Calculated properties

Formula	Space group	System	Functional	Remark	Result	experimental value
Ti4ZrN4	I4/m	-4.5% biaxial strain in the (001) plane	r2SCAN+SOC	doubtful: the average over energy may be far from the value at the Fermi level itself, and can even change the other way	mean density of states in a window of roughly ±0.2 eV centred on E$_{F}$ 0.421 states/eV per atom	-
orthorhombic Cd$_{4}$HgS$_{4}$Te	Imm2	biaxially strained by +2% in the (001) plane	DD-r2SCANH+SOC	-	calculated E$_{g}$ (direct) 1.296 eV	-
tetragonal Zr$_{2}$MnRh	P4/mmm	-	r²SCAN	-	lattice parameter a 3.224 Å; unit-cell parameter c 6.449 Å; volumetric mass density 8.428 g/cc; mean NN distance 2.773 Å; mean nearest-neighbour (NN) distance of manganese for a coordination number of 8 2.753 Å	-
tetragonal Sr$_{2}$MgZn	P4/mmm	shear strain of +2.25% between the [100] and [001] directions	GGA-PBEsol	without LO-TO splitting	highest optical phonon frequency at Γ 169 cm⁻¹	-
NaO2Cl	C2/c	+0.5% uniaxial strain along [001]	DD-RSH-CAM	-	calculated E$_{g}$ (direct) 7.276 eV	-
cubic RhAsSe	P2$_{1}$3	-	GGA-PBEsol	-	maximum zone-centre phonon frequency ω$_{max}$ of the modelled cell 276.5 cm⁻¹	-
CsLiSe	P4/nmm	-	GGA-PBEsol	-	volumetric mass density 4.324 g/cc; mean NN distance 2.955 Å; lattice parameter a 4.631 Å; unit-cell parameter c 7.837 Å; mean bond length between the Cs site and its 9 nearest neighbours 3.575 Å	-
2H-silicon carbide	-	+1% strain along [11$\bar{2}$0], no Poisson relaxation	r²SCAN	-	mean NN distance 1.886 Å; shortest center-to-vertex distance in the Si coordination polyhedron 1.886 Å; longest center-to-vertex distance in the Si coordination polyhedron 1.899 Å	-
YCuSnS3	Ama2, orthorhombic	-	GGA-PBEsol	-	static dielectric constant κ 31.0	-
B1 aluminum nitride	-	under an applied pressure of 15 GPa	r²SCAN	-	lattice parameter a 3.969 Å; volumetric mass density 4.356 g/cc; mean NN distance 1.984 Å; shortest center-to-vertex distance in the Al coordination polyhedron 1.984 Å; longest center-to-vertex distance in the Al coordination polyhedron 1.984 Å; volumetric strain -4.779 %	AlN (P63mc) at ambient pressure: density 3.3 g/cm³ (ceramic, 99% purity); AlN (rocksalt, Fm-3m) at ambient pressure: a = 4.04 Å
tetragonal PtNi$_{2}$Al$_{3}$	P4/mmm	-	HSEsol	-	lowest optical-branch frequency at the BZ center (negative for an imaginary mode) 88.83 cm⁻¹	-
monoclinic Sc$_{2}$InGa$_{2}$N$_{5}$	C2/m	at the lattice parameters of Sc$_{2}$InAl$_{2}$N$_{5}$	r²SCAN	-	mean NN distance 2.126 Å; mean bond length between the Ga site and its 6 nearest neighbours 2.143 Å	-
Cu2CdPbS2Te2	Fmm2	at 2 GPa	HSE	-	mean density of states in a window of roughly ±0.2 eV centred on E$_{F}$ 0.042 states/eV per atom	-
Ba2La4S5O3	Cm	-	HSE	doubtful: it includes the strain energy of another functional's geometry	mixing energy relative to BaLa$_{2}$O$_{4}$ and BaLa$_{2}$S$_{4}$ in the Fd$\bar{3}$m structure 33.74 meV per atom	-
orthorhombic Co$_{4}$HfZrSi$_{4}$	Cmmm	-	GGA-PBEsol	-	Debye temperature from elastic wave velocities 543.4 K	-
rhombohedral AgAuSrSnCl$_{6}$	R3	-	GGA-PBEsol	-	hole eff. mass (directional harmonic avg.) 2.237 m_0; maximum zone-centre phonon frequency ω$_{max}$ of the modelled cell 248.5 cm⁻¹	-
CsZn4BiAs2	P4/mmm, tetragonal	-	HSE	without LO-TO splitting	highest optical phonon frequency at Γ 217 cm⁻¹	-
tetragonal lithia	P4$_{2}$/mnm	biaxially strained by -2.4% in the (110) plane	r²SCAN	-	calculated E$_{g}$ (direct) 4.112 eV	-
hexagonal Hf$_{4}$N$_{2}$AsTe	P$\bar{6}$m2	at the lattice parameters of Hf$_{4}$C$_{2}$AsTe	WC	-	mean density of states in a window of roughly ±0.2 eV centred on E$_{F}$ 0.413 states/eV per atom	-
CuAsS	P-3m1	-2.4% biaxial strain in the (10-10) plane	HISS	-	lowest optical-branch frequency at the BZ center (negative for an imaginary mode) 53.05 cm⁻¹	-
wurtzite ZnTe	P63mc	-	PET-OMat-S+D3(BJ) (machine-learned potential)	-	isotropic average of the lattice thermal conductivity tensor at 300 K 16.75 W/(m K); 300 K lattice thermal conductivity (LTC) transverse to the c axis 16.11 W/(m K); κ$_{ph}$ ∥ c at 300 K 18.03 W/(m K); average κ$_{L}$ at 300 K (isotopically pure) 17.39 W/(m K)	ZnTe (F-43m): thermal conductivity 18 W/(m K) (300 K), thermal conductivity 0.18 W/(cm K) (300 K, lattice part); ZnTe (cubic, F-43m): thermal conductivity 0.18 W/(cm K) (300 K)
stannite Cu2CdSnSe4	I-42m	-	SOGGA	without LO-TO splitting	highest optical phonon frequency at Γ 228 cm⁻¹	-
monoclinic Sr$_{2}$Hf$_{3}$O$_{8}$	C2/m	under an applied pressure of 3 GPa	evGW@r2SCAN	-	calculated E$_{g}$ (direct) 7.336 eV	-
orthorhombic gallium tantalate	Cmmm	+2% strain applied along the [100] axis	QSGW	-	calculated E$_{g}$ (direct) 4.604 eV	-
MgAl4As4Se	R3m	-	vdW-DF3-opt2	doubtful: it includes the strain energy of another functional's geometry	E$_{form}$ -0.66 eV atom⁻¹	-
orthorhombic Nb$_{4}$Ni	Fmmm	-	r²SCAN	without LO-TO splitting	highest optical phonon frequency at Γ 242 cm⁻¹	-
tetragonal CsRb$_{2}$ReO$_{4}$	I$\bar{4}$	-	MACE-MPA-0+D3(BJ) (machine-learned potential)	-	volume per atom 22.0 Å3/atom	-
monoclinic ruthenium diselenide	C2/m	shear strain of +3.6% between the [001] and [010] directions	PBEsol+DMFT	-	maximum long-time d-shell magnetic moment in the paramagnetic phase 0.044 μB; highest instantaneous on-site magnetic moment of the d electrons 1.495 μB	-
orthorhombic Rb$_{3}$InP$_{2}$	Ibam	at the lattice parameters of K$_{3}$InP$_{2}$	HLE17	-	calculated bandgap energy 1.70 eV	-
monoclinic InAlSe$_{3}$	Cc	-	rev-vdW-DF2	doubtful	hole eff. mass (directional harmonic avg.) 0.409 m_0	-
SrMgZn5	I-4m2	-	GGA-PBEsol	-	mean density of states in a window of roughly ±0.2 eV centred on E$_{F}$ 0.279 states/eV per atom	-
Na2TlPSe4	I-42m	at 6 GPa	r²SCAN	-	volumetric strain -16.77 %	-